First-principles data

When TlCuS (space group P4/nmm) is calculated with r2SCAN+SOC (remark: doubtful: it includes the strain energy of another functional's geometry), the formation enthalpy is -0.30 eV atom⁻¹. Experimentally, it has a formation enthalpy of -88.31 kJ/mol (298 K, EMF of cells with a Cu+ solid electrolyte).